Formula & Space group & Method & Result & experimental value \\
\hline
Zr(H2PO4)(PO4)·2H2O & P21 & r2SCAN and r2SCAN+rVV10 & refractive index for light polarized at θ = 1° from z and φ = 0° from x 1.556; n (E ∥ b) 1.572; refractive index for light polarized at θ = 89° from z and φ = 180° from x 1.617 & - \\
HgGeSe & Pmn2$_1$, no. 31 & r2SCAN meta-GGA & refractive index n$_a$ (E ∥ a) 3.485; n (E ∥ b) 3.776; refractive index n$_c$ (E ∥ c) 3.805 & - \\
AgAl3As2Te2 & P-4m2 & r2SCAN and r2SCAN+rVV10 & refractive index for light polarized perpendicular to the c axis 2.805; refractive index n$_c$ (E ∥ c) 2.877 & - \\
Be$_2$Sn$_2$As$_3$P & C2, no. 5 & r2SCAN meta-GGA & refractive index for light polarized at θ = 79° from z and φ = 0° from x 3.242; n (E ∥ b) 3.362; refractive index for light polarized at θ = 11° from z and φ = 180° from x 3.366 & - \\
MgCd4Se5 & R3m & r2SCAN and r2SCAN+rVV10 & refractive index for light polarized perpendicular to the c axis 2.447; refractive index n$_c$ (E ∥ c) 2.424 & - \\
CdSiAsP & Cc, no. 9 & r2SCAN meta-GGA & refractive index for light polarized at θ = 17° from z and φ = 180° from x 3.201; n (E ∥ b) 3.246; refractive index for light polarized at θ = 73° from z and φ = 0° from x 3.250 & - \\
Sr(OH)$_2$·H$_2$O & Pmc2$_1$, no. 26 & r2SCAN and r2SCAN+rVV10 & refractive index n$_a$ (E ∥ a) 1.638; n (E ∥ b) 1.615; refractive index n$_c$ (E ∥ c) 1.591 & - \\
4H-SnS$_2$ & P6$_3$mc, no. 186 & r2SCAN meta-GGA & refractive index for light polarized perpendicular to the c axis 2.726; refractive index n$_c$ (E ∥ c) 2.257 & SnS2 (P-3m1): refractive index 2.85 (in the basal plane), refractive index 2.16 (along c) \\
MgZn2WO6 & R3 & r2SCAN meta-GGA & refractive index for light polarized perpendicular to the c axis 2.160; refractive index n$_c$ (E ∥ c) 2.137 & - \\
MgAl$_2$Te$_2$Se$_2$ & C2, no. 5 & r2SCAN and r2SCAN+rVV10 & refractive index for light polarized at θ = 38° from z and φ = 0° from x 2.376; refractive index for light polarized at θ = 52° from z and φ = 180° from x 2.389; n (E ∥ b) 2.394 & - \\
W$_3$MoSe$_4$S$_4$ & P-6m2, no. 187 & r2SCAN and r2SCAN+rVV10 & refractive index for light polarized perpendicular to the c axis 3.790; refractive index n$_c$ (E ∥ c) 2.446 & - \\
C40 CrSi$_2$ & - & r2SCAN meta-GGA & refractive index for light polarized perpendicular to the c axis 5.321; refractive index n$_c$ (E ∥ c) 4.875 & CrSi2 (P6222): refractive index 5.3 (film, optical constants measured by Bost and Mahan), refractive index 2.732 (at 619.9 nm, polycrystalline film) \\